Calculated properties

When Sb5O7I in P21/c (on the r2SCAN+rVV10 structure) is calculated with PBE0, the theoretical Eg is 4.25 eV. In the lab, it shows an optical gap of 3.3 eV (2MC, single crystal, 298 K, optical absorption edge). We ran LDA on (NH4)6Sb4(SO4)3F12 in P3 and found that its clamped-ion dielectric permittivity ε(∞) is 2.79. We ran revTPSS on CaZn2N2 in P-3m1 and found that its a-axis lattice constant is 3.452 Å and its lattice parameter c is 5.959 Å. Experiment gives it a = 3.464, c = 6.01 Å (powder X-ray diffraction). When CsCdInTe3 in C2/c is calculated with r2SCAN+D4, the a-axis lattice constant is 12.653 Å, the unit cell dimension b is 12.653 Å, the lattice parameter c is 24.606 Å and the crystallographic angle β is 97.39 deg.